Calculated properties

According to DFT (PBE), zinc-blende ZnSe (F-43m) has an average volume per atom of 23.5 Å³ per atom. Experiment gives ZnSe (F-43m) a volume of 22.76 Å³/atom (diffraction).
At the DFT (PBEsol) level, Al3PAs2 (I-4m2) shows an average volume per atom of 22.1 Å³ per atom.